{"formula": "HfTiSi4", "sg": "F222", "case": "(110) surface, 4.2 Å film", "xc": "GGA-PBEsol", "calculated band gap [eV]": 0.00}
{"formula": "chalcopyrite silver indium telluride", "xc": "HSE06@PBE", "calculated band gap [eV]": 0.96, "experiment": "band gap = 1.0 eV (bulk)"}
{"formula": "As1 K1 Sn1", "sg": "P63mc", "case": "(10-10) surface plane, 14.2 Å thin film", "xc": "HSE", "calculated band gap [eV]": 0.00, "experiment": "bulk As1 K1 Sn1 (P63mc): optical gap = 0.65 eV (from a Tauc plot for an indirect gap, at an unstated temperature, by diffuse reflectance)"}
{"formula": "LiNbO3-type lithium tantalate", "xc": "HSE06@PBE", "calculated band gap [eV]": 5.65, "experiment": "band gap = 4.7 eV"}
{"formula": "As2 Ga3 In1 P2", "sg": "Cm", "case": "(010) surface plane, 4.0 Å thin film", "xc": "HSE06@PBE", "calculated band gap [eV]": 2.32}
{"formula": "C1 Cr1 S1", "sg": "Pmn21", "xc": "LDA", "remark": "doubtful: the cell's symmetry or starting geometry may have kept it from a lower structure", "calculated band gap [eV]": 0.00}
{"formula": "Nb2 S1 Se7 W2", "sg": "Pm", "xc": "LDA", "calculated band gap [eV]": 0.00}
{"formula": "CsRbGa2S4", "sg": "C2", "case": "(100) surface, 10.6 Å film", "xc": "PBE+D4", "calculated band gap [eV]": 2.34}
{"formula": "BaSrHf2Pt4Bi4", "sg": "R3m", "xc": "GGA-PBE", "calculated band gap [eV]": 0.00}
{"formula": "nickel", "case": "(001)-oriented film, with a thickness of about 9 Å", "xc": "GGA-PBEsol", "calculated band gap [eV]": 0.00}
{"formula": "Ti1 W5", "sg": "Cmmm", "xc": "GGA-PBE", "calculated band gap [eV]": 0.00}
{"formula": "Ni1 W1", "sg": "P4/mmm", "case": "(110) surface plane, 9.4 Å thin film", "xc": "GGA-PBEsol", "calculated band gap [eV]": 0.00}
{"formula": "sodium iodide", "sg": "Fm-3m", "xc": "TPSS", "calculated band gap [eV]": 3.97, "experiment": "band gap = 5.9 eV (at an uncertain temperature)"}
{"formula": "ordered In0.5Ga0.5Te", "sg": "R-3m", "xc": "LDA", "calculated band gap [eV]": 0.00}
{"formula": "SnGe4STe4", "sg": "Cm", "xc": "HSE06@PBE", "calculated band gap [eV]": 0.59}
{"formula": "vanadyl molybdate", "sg": "P4/n", "case": "2D sheet, 2 layers thick", "xc": "HSE", "calculated band gap [eV]": 2.35, "experiment": "bulk VMoO5 (P4/n): optical gap = 0.9 eV (direct allowed extrapolation, lower of two edges, photoacoustic spectroscopy)"}